First-principles data

Cd2HgSeTe2 (C2) was studied in optPBE-vdW, where its calculated VBM–CBM gap equals 0.46 eV.

Sc₂S (P4/nmm, no. 129) (biaxially strained by +0.75% in the (100) plane) was studied in HSE06, where its calculated VBM–CBM gap equals 0.00 eV.

WV₄C₅ (P6̄m2, no. 187) was studied in optB86b-vdW, where its calculated VBM–CBM gap equals 0.00 eV.

Within HSE06, YScInN₃ (Imm2, no. 44) (biaxially strained by -1% in the (001) plane) is found to have a calculated VBM–CBM gap of 2.23 eV.

Ti₄C₂AsSe (P6̄m2, no. 187) was studied in HSE06, where its calculated VBM–CBM gap equals 0.00 eV.

Within HSE03, MgInAlSe₃S (P1, no. 1) is found to have a calculated VBM–CBM gap of 2.73 eV.

Within LDA, La₃In₂Ga (P3̄m1, no. 164) (-0.75% uniaxial deformation along [112̄0]) is found to have a calculated VBM–CBM gap of 0.00 eV.

Within LDA, LuH₂Br (R3̄m, no. 166) is found to have a calculated VBM–CBM gap of 0.99 eV.

Within HSE06, RbTaSCl₄ (C2, no. 5) is found to have a calculated VBM–CBM gap of 3.47 eV.

W₂TiMoSe₈ (Pmm2, no. 25) (strained +1.5% in shear between [010] and [100]) was studied in LDA, where its calculated VBM–CBM gap equals 0.00 eV.

Within RS-DDH, Ba₂Sr₂P₂O (I4/mmm, no. 139) (biaxially strained by -1% in the (001) plane) is found to have a calculated VBM–CBM gap of 1.37 eV.

CaPdGa₂Ge (I4mm, no. 107) was studied in optB88-vdW, where its calculated VBM–CBM gap equals 0.00 eV.

Within HSE06+D3(BJ), CdPSe₃ (R3̄, no. 148) is found to have a calculated VBM–CBM gap of 2.29 eV. When CdPSe3 (R-3) is measured, the band gap is 2.28 eV (rhombohedral).

CsBrF2 (R-3m) (+1.5% biaxial strain in the (0001) plane) was studied in HSE06, where its calculated VBM–CBM gap equals 4.77 eV.

Within r2SCAN+SOC, CaScZnGa (F4̄3m, no. 216) is found to have a calculated VBM–CBM gap of 0.00 eV.

Within optB88-vdW, Ca₄H₆BrCl (C2/m, no. 12) is found to have a calculated VBM–CBM gap of 1.81 eV.

Within MS2, WSnS2Se2 (P-6m2) is found to have a calculated VBM–CBM gap of 0.00 eV.

Within LDA+SOC, hexagonal Mn₃Ge (biaxially strained by +0.8% in the (0001) plane) is found to have a calculated VBM–CBM gap of 0.00 eV. As measured, unstrained Mn3Ge (phase not stated) has a band gap of 0 eV (a metal, no gap).

Within MS2, Y₂SSe₂ (Immm, no. 71) ((100)-plane biaxial strain: +3%, cell clamped out of plane) is found to have a calculated VBM–CBM gap of 1.56 eV.

MoGaO₃ (P2₁/m, no. 11) was studied in HSE12s (remark: not the ground state), where its calculated VBM–CBM gap equals 2.21 eV.

Within SCAN, MgLaNi₂Sb₂ (P3̄m1, no. 164) (constrained to the MgLaNi₂As₂ lattice) is found to have a calculated VBM–CBM gap of 0.00 eV.

Within HSE06, ordered Cd₀.₆Hg₀.₄S₀.₈Te₀.₂ (Imm2, no. 44) ((100)-plane biaxial strain: +3%, cell clamped out of plane) is found to have a calculated VBM–CBM gap of 0.43 eV.

Within HSE06, AgInSiSe4 (I-4) is found to have a calculated VBM–CBM gap of 2.28 eV.

Within HSE06, MnCo₂Al₄ (R3̄m, no. 166) (remark: not the ground state) is found to have a calculated VBM–CBM gap of 0.00 eV.

Within HSE06, W₂IrPt (I4/mmm, no. 139) is found to have a calculated VBM–CBM gap of 0.00 eV.

In2AlAs2Sb (I-4m2) (at 4.5 GPa) was studied in r2SCAN0, where its calculated VBM–CBM gap equals 2.01 eV.

Hf₆N₂O (P3̄1m, no. 162) (pressure: 5 GPa) was studied in HSE06, where its calculated VBM–CBM gap equals 0.00 eV.

Ge3Si2C3 (Fmm2) was studied in HSE06, where its calculated VBM–CBM gap equals 0.87 eV.

CdLu₃N (Pm3̄m, no. 221) was studied in TM, where its calculated VBM–CBM gap equals 0.00 eV.

CuAlS2 (P63/mmc) (+2.4% uniaxial strain along [11-20], other dimensions held) was studied in PBEsol, where its calculated VBM–CBM gap equals 1.29 eV. Measurements on unstrained CuAlS2 (I-42d) find a band gap of 3.5 eV (optical absorption and thermoreflectance).

Li3PTe4 (I-42m) was studied in r²SCAN (remark: doubtful: two programs disagree under PBEsol), where its calculated VBM–CBM gap equals 1.10 eV.

Within WC, KScO₂ (P6₃/mmc, no. 194) is found to have a calculated VBM–CBM gap of 3.75 eV.